r2SCAN+U predicts that Li6FeBr8 [I4/mmm] has a maximum integrated spin magnetization within an atomic sphere of 3.65 μ_B.
r2SCAN+U predicts that monoclinic Na3Ni(AsO4)(CO3) [P21/m] has a maximum integrated spin magnetization within an atomic sphere of 1.70 μ_B.
r2SCAN+U gives tetragonal La2NiO4 [I4/mmm] a maximum integrated spin magnetization within an atomic sphere of 1.60 μ_B. Experiment gives La2NiO4 (P42/ncm) an ordered moment of 1.7 μB (for Ni, roughly).
r2SCAN+rVV10 gives monoclinic Cs2Ce2ZrSe6 [C2/m] a maximum integrated spin magnetization within an atomic sphere of 1.01 μ_B.
r2SCAN gives orthorhombic Sc5Al [Cmmm] a maximum integrated spin magnetization within an atomic sphere of 0.42 μ_B.
r2SCAN predicts that hexagonal PuIr3B2 [P6/mmm] has a maximum integrated spin magnetization within an atomic sphere of 4.93 μ_B.
r2SCAN predicts that NiPdCu2 [P4/mmm] has a maximum integrated spin magnetization within an atomic sphere of 0.52 μ_B.
r2SCAN+rVV10 gives monoclinic CrPSe3S [C2/m] a maximum integrated spin magnetization within an atomic sphere of 2.84 μ_B.
r2SCAN+U predicts that triclinic CuGeO3 [P-1] has a maximum integrated spin magnetization within an atomic sphere of 0.74 μ_B.
r2SCAN gives tetragonal Zr2Co2Pd [P4/mbm] a maximum integrated spin magnetization within an atomic sphere of 1.16 μ_B, an average spin splitting in the highest 1 eV of occupied states of 0.057 eV, a mean spin-splitting energy over the first 1 eV of the unoccupied bands of 0.063 eV, a maximum spin polarisation of the current of 56 % and an energy by which the best altermagnetic configuration is favored over the best non-altermagnetic one of 1.7 meV per magnetic atom.
r2SCAN+rVV10 predicts that Tl4Y3PuTe8 [R-3m] has a maximum integrated spin magnetization within an atomic sphere of 4.99 μ_B.
r2SCAN predicts that tetragonal Gd4Cu2O [I4/mmm] has a maximum integrated spin magnetization within an atomic sphere of 7.10 μ_B and an energy by which the best altermagnetic configuration is favored over the best non-altermagnetic one of -26 meV per magnetic atom.
r2SCAN+U gives tetragonal BaCu2V2O8 [I-42d] a maximum integrated spin magnetization within an atomic sphere of 0.71 μ_B, an average spin splitting in the highest 1 eV of occupied states of 0.011 eV, a mean spin-splitting energy over the first 1 eV of the unoccupied bands of 0.013 eV and an energy by which the best altermagnetic configuration is favored over the best non-altermagnetic one of 0.0 meV per magnetic atom.
r2SCAN+U predicts that trigonal SrCoAsO6 [P312] has a maximum integrated spin magnetization within an atomic sphere of 1.54 μ_B.
r2SCAN predicts that rhombohedral Mn5Co2 [R-3m] has a maximum integrated spin magnetization within an atomic sphere of 3.48 μ_B.
r2SCAN+U gives triclinic LaCuFeO4(O2) [P1] a maximum integrated spin magnetization within an atomic sphere of 3.76 μ_B.